{"formula": "CrMo7N8", "sg": "P3m1", "case": "ε_biax = +1.2% in the (0001) plane", "xc": "BLYP", "E_strain [meV per atom]": 4.329, "mean in-plane stress σ∥ (positive = tensile) [GPa]": 5.429}
{"formula": "BaO6PbSn2", "sg": "I4mm", "xc": "DFT-PBEsol", "formation energy from the elements [eV atom⁻¹]": -1.9}
{"formula": "MoO9W2", "sg": "P-3m1", "case": "ε_biax = +3% in the (0001) plane", "xc": "DFT-PBE", "theoretical minimum vertical band gap [eV]": 0.463}
{"formula": "Pb5S2SeTe2", "sg": "I4mm", "xc": "MS2", "theoretical energy band gap [eV]": 0.7}
{"formula": "Bi2GeTe4", "sg": "R3m", "xc": "DFT (LDA)", "volume [A^3/atom]": 31, "expt.": "Bi2GeTe4 (R-3m): volume 29.61 Å³/atom (diffraction)"}
{"formula": "FeNiAgPb", "sg": "P4mm", "xc": "DFT-PBEsol", "formation energy from the elements [eV atom⁻¹]": 0.4}
{"formula": "RbS2Y", "sg": "R-3m", "case": "ε_biax = -2% in the (11-20) plane", "xc": "GW (G₀W₀@PBE)", "theoretical minimum vertical band gap [eV]": 4.398}
{"formula": "rock-salt SrS", "sg": "Fm-3m", "case": "+1.2% biaxial strain in the (110) plane", "xc": "DFT-PBEsol", "E_strain [meV per atom]": 2.117, "mean in-plane stress σ∥ (positive = tensile) [GPa]": 1.244}
{"formula": "Sb2SeTe2", "case": "sheet, +2% biaxial strain in its plane", "xc": "WC", "remark": "doubtful", "CBM depth below vacuum [eV]": 4.4}
{"formula": "PtSSe", "sg": "P2_1/m", "xc": "PBE+D3(BJ)", "bulk elastic modulus [GPa]": 64}
{"formula": "Hf2LaNaSe6", "sg": "Amm2", "case": "fixed NaLaHf2S6 cell", "xc": "DFT-PBE", "remark": "doubtful: the gap is so narrow that the bands may be crossed or inverted", "theoretical energy band gap [eV]": 0.1}
{"formula": "cristobalite-type BAsO4", "sg": "I-4", "case": "-3% biaxial strain in the (001) plane", "xc": "PBE+D3(BJ)", "volume [A^3/atom]": 11, "expt.": "unstrained BAsO4 (I-4): volume 11.26 Å³/atom (diffraction)"}
{"formula": "Ru2RhNiAl4", "sg": "R-3m", "xc": "DFT-PBEsol", "formation energy from the elements [eV atom⁻¹]": -0.8}
{"formula": "Co2Mn3NiPb6", "sg": "Cmmm", "xc": "DFT (LDA)", "total magnetic moment per atom [μB/atom]": 0.5}
{"formula": "InGaPSb", "sg": "P3m1", "case": "-0.8% biaxial strain in the (0001) plane", "xc": "PET-OMAD-S (machine-learned potential)", "E_strain [meV per atom]": 0.902, "mean in-plane stress σ∥ (positive = tensile) [GPa]": -0.702}
{"formula": "AlLa2O6Ru", "sg": "P4/mmm", "xc": "revTPSS", "density of electronic states g(E) within roughly 0.2 eV on either side of the Fermi level [states/eV per atom]": 0.358}